Compound, Space group, Method, Result, experiment
magnesium dimolybdate, P21, r2SCAN meta-GGA, energy separation between the two highest valence bands 0.00 eV, -
strontium platinum gold nitride Sr2PtAuN, P4/mmm, r2SCAN meta-GGA, ratio of absorption cross-section to particle volume for a small sphere suspended in water at wavelengths of 400 to 700 nm 25 μm²/μm³; ratio of absorption cross-section to particle volume for a small sphere suspended in water at wavelengths of 700 to 1350 nm 12 μm²/μm³, -
Sc-Ir-Zn compound Sc3Ir2Zn, P4/mmm, r2SCAN meta-GGA, compression modulus 132 GPa, -
monoclinic lutetium sesquioxide, C2/m, r2SCAN meta-GGA, non-SOC r2SCAN band gap 4.50 eV, Lu2O3 (Ia-3): band gap 5.5 eV (optical edge)